First-principles data

Pb2BiNbO6 in Amm2, (010)-plane biaxial strain: -3%
functional: optB86b-vdW
electron effective mass m*: 0.61 m_0

SrCaHf2O6 in Fm-3m
functional: MACE-MPA-0 (machine-learned potential)
incompressibility: 167 GPa

Fe3Ni3Si2 in Pmmm, (100)-plane biaxial strain: -2%
functional: GGA-PBEsol
net magnetic moment μ: 0.81 μB/atom

Hg8SSe3Te4 in C2/m
functional: PET-MAD-S 1.6 (machine-learned potential)
Hill shear modulus: 15.69 GPa
modulus of elasticity (Hill average): 43.08 GPa

W3Re in P2/m
functional: GGA-PBE
incompressibility: 317 GPa

GeIn2S2Te2 in Imm2
functional: r²SCAN
ΔHf: -0.28 eV atom⁻¹

yttrium orthoaluminate in R-3c
functional: RPBE
remark: doubtful: it includes the strain energy of another functional's geometry
ΔHf: -3.12 eV atom⁻¹
measured: YAlO3 (perovskite, Pnma): formation enthalpy -1813.4 kJ/mol (298 K)

Sb2Te3 in R-3m, at 6 GPa
functional: PBE+D3
remark: without LO-TO splitting
highest phonon wavenumber at q = 0 (without LO–TO splitting): 179 cm-1
measured: Sb2Te3 (rhombohedral, R-3m) at ambient pressure: highest zone-centre phonon 165 cm⁻¹ (Raman spectroscopy)

ZnCd2S2Se in P3m1
functional: GGA-PBE
lowest optical phonon frequency at Γ (imaginary shown as negative): 40.28 cm-1

BaYMn2O5 in P4/mmm, +2.4% uniaxial strain along [001], other dimensions held
functional: BLYP
remark: not the ground state
net magnetic moment μ: 0.90 μB/atom
measured: unstrained BaYMn2O5 (P4/nmm): saturation moment per atom 0.1056 μB (powder, magnetization)

Cs2AgYI6 in Fm-3m
functional: AM05
incompressibility: 18 GPa

PdTe2 in P-3m1, at 3 GPa
functional: r²SCAN
remark: without LO-TO splitting
highest phonon wavenumber at q = 0 (without LO–TO splitting): 186 cm-1